Relaxed structures from a DFT study of Li on Mg's site in MgO (Fm-3m)

They can include metastable forms and reference structures, such as a clean host or a free molecule. Learned potentials proposed many of the starting structures, and made any amorphous part.

A periodic cell (LiMg38O39, charge +1, net moment 2 μB), relaxed in DD-RSH-CAM:
78
Lattice="-6.306 4.204 6.306 -6.306 -6.306 4.204 6.306 4.204 6.306" pbc="T T T"
O -2.101 -2.096 2.089
O -0.012 0.014 2.11
Mg -2.076 -0.001 2.163
Mg -4.128 -4.227 4.196
O -4.233 -2.113 4.19
Mg -2.098 -2.101 4.197
Mg -4.194 0.024 4.204
O -2.108 0 4.206
Mg 0.008 -0.002 4.208
O -4.199 2.104 4.199
Mg -2.111 2.111 4.21
O 0 2.11 4.211
Mg 2.112 2.106 4.206
O -4.211 -4.202 6.293
O -6.303 -2.124 6.268
Mg -4.207 -2.112 6.29
O -2.107 -2.103 6.286
Mg -6.295 0.008 6.316
O -4.202 -0.013 6.302
Mg -2.112 -0.001 6.292
O 0.004 0.003 6.292
O -6.308 2.054 6.307
Mg -4.197 2.098 6.306
O -2.097 2.088 6.308
Mg -0.02 2.087 6.301
O 2.115 2.13 6.305
Li -6.039 3.941 6.31
Mg -2.104 4.194 6.303
O -0.039 4.199 6.307
Mg 1.928 4.196 6.303
Mg -6.304 -4.234 6.368
Mg -2.077 -2.104 8.334
Mg 0.002 -0.031 8.336
O -8.404 -2.107 8.393
Mg -6.327 -2.101 8.391
O -4.192 -2.105 8.434
Mg -8.403 -0.01 8.4
O -6.306 -0.015 8.405
Mg -4.21 -0.005 8.395
O -2.095 -0.013 8.421
Mg -6.304 2.119 8.384
O -4.199 2.097 8.41
Mg -2.102 2.105 8.396
O 0.001 2.087 8.432
Mg 2.107 2.099 8.401
Mg -4.217 4.207 8.385
O -2.098 4.207 8.415
Mg -0.021 4.231 8.407
O 2.115 4.207 8.373
O -10.457 -2.096 10.506
O -2.093 -2.088 10.506
O -8.4 0.01 10.5
Mg -6.328 0.021 10.498
O -4.201 -0.031 10.502
O -0.014 -0.009 10.504
Mg -2.176 0.069 10.503
O -6.304 2.105 10.5
Mg -4.221 2.122 10.497
O -2.072 2.096 10.502
Mg 0.01 2.272 10.501
O -4.201 4.21 10.509
Mg -2.118 4.223 10.498
O 0.004 4.24 10.499
O -2.102 6.32 10.517
Mg 0.001 6.333 10.528
Mg -8.404 -0.004 12.608
O -6.307 0.002 12.6
Mg -4.21 0.004 12.614
O -2.095 -0.009 12.587
Mg -6.298 2.091 12.593
O -4.201 2.098 12.593
Mg -2.106 2.101 12.612
Mg -4.197 4.194 12.605
O -2.101 4.191 12.602
Mg -2.078 6.234 12.611
O -6.319 2.115 14.696
Mg -4.217 2.101 14.726
O -4.21 4.202 14.713
